Compound	Space group	System	Method	Theoretical E_g^dir [eV]	expt.
Ga3P2As(100) surface	Imm2, No. 44	7.8 Å slab	HSE06@PBE	2.025	-
ferroelectric orthorhombic HfO2(100) surface	-	10.4 Å slab	HSE06@PBE	5.997	bulk HfO2 (monoclinic, P21/c): smallest direct gap = 5.61 eV (powder, 300 K, diffuse reflectance)